| Compound | Space group | System | Method | Calculated band gap [eV] | experimental value |
|---|---|---|---|---|---|
| monoclinic Li2SnGeSe3S | Cm, monoclinic | (100)-plane biaxial strain: -1.6% | HSE | 2.24 | - |
| rhombohedral potassium niobate | R3m, rhombohedral | (11-20)-plane biaxial strain: -2% | GW (G0W0@HSE06) | 3.69 | - |
| monoclinic ZnCdGa4O8 (zinc cadmium gallium oxide) | C2/m, monoclinic | - | HSE | 2.73 | - |
| tetragonal Ag2AlBS4 | I-4, tetragonal | (001)-plane biaxial strain: +1.5% | PBEsol0 | 3.79 | - |
| RhAsTe | P213 | - | HSE | 1.04 | - |
| hexagonal LaSH | P-6m2, hexagonal | - | SG4 | 1.77 | - |
| trigonal Sc3HfGa2C2 (scandium hafnium gallium carbide) | P3m1, trigonal | - | HSE | 0.00 | - |
| orthorhombic CdMgS2 (cadmium magnesium sulfide) | Pmn21, orthorhombic | - | GGA-PBEsol | 1.90 | - |
| hexagonal CaAg2Ga3 intermetallic | P6/mmm, hexagonal | with the lattice vectors of CaCu2Ga3 | HSE | 0.00 | - |
| hexagonal NaIrTe2 (sodium iridium telluride) | P63/mmc, hexagonal | (0001)-plane biaxial strain: +1.5% | LDA | 0.26 | - |
| tetragonal In4GaAs5 (indium gallium arsenide) | I-4, tetragonal | - | rev-vdW-DF2 | 0.00 | In0.8Ga0.2As (alloy, zinc blende, F-43m): band gap 0.52 eV (film, 300 K, photoluminescence) |
| tetragonal PbZn4SSe4 | I-4m2, tetragonal | - | HSE | 1.70 | - |